Calculations on a two-dimensional structure of WS2 (+3% equibiaxial in-plane strain) with GGA-PBE yield an elastic strain energy of 28.67 meV/atom and an average in-plane stress σ2D (+ tensile, − compressive) of 4.943 N/m. With GFN1-xTB (tight binding), we obtain for InAlP2 [P3m1, No. 156] ((11-20)-plane biaxial strain: -2%) a cell volume per atom of 23 Å^3/atom. Calculations on AlIn2N3 [C2/m, No. 12] with rev-vdW-DF2 yield a formation energy per atom of 0.0 eV per atom. With PET-OMat-S (machine-learned potential), we obtain for HfZrTiN3 [P3m1, No. 156] a cell volume per atom of 11 Å^3/atom. With DFT-LDA, we obtain for Au4PbSiP2As2 [Amm2, No. 38] a density of electronic states g(E) within roughly 0.2 eV on either side of the Fermi level of 0.358 states/eV per atom. Calculations on Li6In5Ga [P3m1, No. 156] with GGA-PBEsol yield a calculated VBM–CBM gap of 0.0 eV. Calculations on a two-dimensional structure of InGaTe2 with DFT-LDA yield an in-plane ⟨Y2D⟩ of 53.14 N/m. Calculations on Mn5B2P [I4/mcm, No. 140] with GGA-PBE yield a magnetic moment per atom of 1.0 μB/atom. In experiments on Mn5B2P (I4/mcm), the saturation moment per atom is 0.6675 μB (polycrystal, 5 K, SQUID magnetometry). Calculations on Mg3Ag2S4 [P-43m, No. 215] with GGA-PBEsol yield a C44 of 18.68 GPa, a Poisson's ratio (Voigt–Reuss–Hill average) of 0.367, a speed of sound (longitudinal, polycrystalline) of 4.787 km/s, an aggregate shear-wave velocity VS of 2.193 km/s and a Debye temperature from elastic wave velocities of 263.5 K. Calculations on In2GaSeS3 [P3m1, No. 156] with r2SCAN+rVV10 yield a density of electronic states g(E) within roughly 0.2 eV on either side of the Fermi level of 0.418 states/eV per atom. Calculations on a two-dimensional structure of PbSe (uniaxial ΔL/L0 = -1% along the in-plane direction orthogonal to a shortest lattice vector) with r²SCAN yield a calculated VBM–CBM gap of 1.5 eV. With rev-vdW-DF2, we obtain for In2TeSe [P-6m2] a cell volume per atom of 33 Å^3/atom.